Calculated properties

La2Rh2Al in C2/c | DFT-r2SCAN | volume: 22 Å3/atom
Mg2UN3 in C2/m | DFT-r2SCAN | volume: 12 Å3/atom
MgPd4 in Cmmm | DFT-r2SCAN | volume: 15 Å3/atom
ordered Sc2Se2.5S0.5 in C2/m | DFT-HSE06 | volume: 24 Å3/atom
Ir5PtIn3SnS4 in P2 | DFT-HSE06 | volume: 18 Å3/atom
olivine-type MgAl2S4 | DFT-HSE06 | volume: 19 Å3/atom [measured: volume = 19.10 Å³/atom (diffraction)]
K7AsS2 in Pnma | HSE06+D3 | volume: 31 Å3/atom
Pt2InGaAl in P3m1 | r2SCAN+rVV10 | volume: 17 Å3/atom